Crystal  Symmetry  Theory  Cell volume per atom [Å^3/atom]  experiment
Tb<sub>2</sub>CoGa<sub>8</sub>  P4/mmm  r²SCAN  17.7  -
SnS  Amm2  r2SCAN+rVV10  25.6  SnS (Pnma): volume = 24.19 Å³/atom (diffraction)
MgGa<sub>3</sub>Al<sub>2</sub>  Cmmm  r²SCAN  17.2  -
Tb(CH3ON)2(HCO2)3  C2  r²SCAN  9.9  volume = 10.11 Å³/atom (293 K, diffraction)
LaPdPtGa  P-3m1  r²SCAN  20.7  -
Y2Pd3Ag2  C2/m  r²SCAN  18.9  -
LaNi<sub>6</sub>As<sub>4</sub>  P-6m2  r²SCAN  14.2  -
BeCN<sub>2</sub>  I-42d  r²SCAN  9.4  -
C13H14O4  P-1  r2SCAN+rVV10  9.4  -
C<sub>16</sub>H<sub>10</sub>Se<sub>4</sub>  P2<sub>1</sub>/c  r2SCAN+rVV10  11.9  -
Sr<sub>2</sub>NiCu<sub>3</sub>Ge<sub>4</sub>  P-4m2  r²SCAN  18.2  -
ordered RhGa<sub>0.8</sub>Al<sub>0.2</sub>  P4/mmm  r²SCAN  13.5  -
AgVO<sub>3</sub> (silver metavanadate)  P2<sub>1</sub>/m  r²SCAN  14.8  AgVO3 (C2/c): volume = 14.08 Å³/atom (diffraction)
SrMg<sub>11</sub>Pd  C2/m  r²SCAN  23.3  -
Pd<sub>7</sub>In<sub>5</sub>  C2/m  r²SCAN  17.8  -
CaMn2F10  C2  r2SCAN+U  14.4  -
Ba<sub>2</sub>Pd<sub>6</sub>Sb  C2/m  r²SCAN  21.4  -
ZrCu<sub>4</sub>Si<sub>2</sub>  P4<sub>2</sub>/mnm  r²SCAN  13.4  -
CsSrPdF<sub>6</sub>  Imma  r²SCAN  18.3  -
YTiSi  P4/nmm  r²SCAN  20.7  -
Y<sub>3</sub>PtZn<sub>3</sub>Si<sub>2</sub>  P-62m  r²SCAN  19.2  -
Fe<sub>3</sub>CoPd<sub>4</sub>  C2/m  r²SCAN  13.6  -
Fr<sub>2</sub>ScF<sub>5</sub>  P4/mmm  r²SCAN  24.3  -
CsK<sub>2</sub>Au<sub>3</sub>  P4/mmm  r²SCAN  32.8  -